DFT results

Task: estimate the r²SCAN result for ordered GeS₀.₃₇₅Se₀.₆₂₅ (No. 12) (at 1 GPa).
Answer: cell volume per atom 20.8 Å³ per atom

Task: estimate the PBEsol result for low quartz (O₂Si).
Answer: cell volume per atom 12.8 Å³ per atom
In the lab, O2Si (P3221) shows a volume of 12.56 Å³/atom (diffraction).

Task: estimate the MACE-MPA-0 (machine-learned potential) result for BaTiNi2Sb2 (R3m) (+2% uniaxial strain along [0001]).
Answer: cell volume per atom 23.3 Å³ per atom

Q: What does PBEsol give for CaO₂Zn (No. 166)?
A: The cell volume per atom is 11.5 Å³ per atom.

Task: estimate the GFN1-xTB (tight binding) result for rock-salt AgCl ((110) biaxial strain, ε = -3%).
Answer: cell volume per atom 21.4 Å³ per atom
As measured, unstrained AgCl (Fm-3m) has a volume of 21.33 Å³/atom (diffraction).

Q: What does PET-OMAD-S (machine-learned potential) give for LuLaRu6Si4 (P6/mmm) (at 4.5 GPa)?
A: The cell volume per atom is 15.5 Å³ per atom.

Q: What does PBE give for ordered In₀.₅Ga₀.₅N (No. 156) ((0001) biaxial strain, ε = +1%)?
A: The cell volume per atom is 14.1 Å³ per atom.

Task: estimate the r²SCAN result for HfN₆Nb₄Ta (No. 6) (-1.2% [010] uniaxial strain).
Answer: cell volume per atom 10.7 Å³ per atom